First-principles data

With rigid-ion Morse (force field), we obtain for SnSiGeO6 in P1 a volume per atom of 16 Å³ per atom.

With PBE, we obtain for AuAg3In in No. 8 a volume per atom of 19 Å³ per atom.

With PET-MAD-S 1.6 (machine-learned potential), we obtain for TaNbP2 in No. 44 a volume per atom of 16 Å³ per atom.

With MACE-MPA-0 (machine-learned potential), we obtain for CdPdO2 in No. 53 a volume per atom of 15 Å³ per atom.

With LDA, we obtain for BaFe2S4 in No. 87 a volume per atom of 19 Å³ per atom.

Calculations on GeSnO4 in No. 4 with PBE yield a volume per atom of 17 Å³ per atom.

In the lab, GeO2 (P3221) shows a volume of 13.54 Å³/atom (298 K, diffraction). With rigid-ion Morse (force field), we obtain for hexagonal germania a volume per atom of 17 Å³ per atom.

Calculations on Ba2ZrTiO6 in No. 225 with PET-OMAD-S (machine-learned potential) yield a volume per atom of 14 Å³ per atom.

Calculations on MnAsO3 in No. 160 with LDA yield a volume per atom of 12 Å³ per atom.

Measurements on ZrO2 (P21/c) find a volume of 11.70 Å³/atom (diffraction). Calculations on baddeleyite (zirconium dioxide) with r2SCAN yield a volume per atom of 12 Å³ per atom.

With PET-OMAD-S+D3(BJ) (machine-learned potential), we obtain for Ga5AlN6 in P31m a volume per atom of 11 Å³ per atom.

Calculations on CaZn5 in No. 191 with r2SCAN yield a volume per atom of 17 Å³ per atom.

Calculations on SnHfTi2O8 in No. 156 with MACE-MPA-0+D3(BJ) (machine-learned potential) yield a volume per atom of 27 Å³ per atom.

Calculations on TaW2Si6 in No. 12 with PBEsol yield a volume per atom of 14 Å³ per atom.

With r2SCAN, we obtain for TiSiC2 in No. 156 a volume per atom of 12 Å³ per atom.

With MEAM (force field), we obtain for D03 Fe3Co in No. 225 a volume per atom of 12 Å³ per atom.

Calculations on Ta2WCo9 in No. 166 with EAM (force field) yield a volume per atom of 12 Å³ per atom.

Calculations on TiGaSb in No. 43 with PET-OMat-S (machine-learned potential) yield a volume per atom of 19 Å³ per atom.

With PET-OMat-S (machine-learned potential), we obtain for HfMn3Fe3Si4Ge2 in No. 1 (remark: not the ground state) a volume per atom of 13 Å³ per atom.

With PBE, we obtain for Sc4O3S3 in No. 155 a volume per atom of 16 Å³ per atom.

When LiGaS2 (Pna21) is measured, the volume is 20.01 Å³/atom (diffraction). With PET-OMAD-S (machine-learned potential), we obtain for lithium thiogallate in No. 164 a volume per atom of 16 Å³ per atom.

Calculations on FeTeS in P21/c with MACE-MPA-0 (machine-learned potential) yield a volume per atom of 17 Å³ per atom.

With PBEsol, we obtain for Al2AsP in No. 115 a volume per atom of 22 Å³ per atom.

With SevenNet-0 (machine-learned potential), we obtain for TiTaCN in No. 160 a volume per atom of 11 Å³ per atom.

Calculations on zinc-blende gallium bismuthide with PET-OMAD-S (machine-learned potential) yield a volume per atom of 32 Å³ per atom.

Calculations on In4TeSe2S in No. 6 with MACE-MPA-0+D3(BJ) (machine-learned potential) yield a volume per atom of 31 Å³ per atom.

With PBEsol, we obtain for CoPdSi2 in P21 a volume per atom of 12 Å³ per atom.

Calculations on InPb3Al8 in No. 164 with LDA yield a volume per atom of 21 Å³ per atom.

Calculations on AgCuAl2 in No. 99 with EAM (force field) yield a volume per atom of 16 Å³ per atom.

Measurements on WP2 (Cmc21) find a volume of 14.64 Å³/atom (diffraction). With MACE-MPA-0 (machine-learned potential), we obtain for β-tungsten diphosphide a volume per atom of 15 Å³ per atom.

With MACE-MPA-0 (machine-learned potential), we obtain for CsTlO in No. 2 a volume per atom of 29 Å³ per atom.

Calculations on Na4BrCl3 in No. 221 with PBEsol yield a volume per atom of 23 Å³ per atom.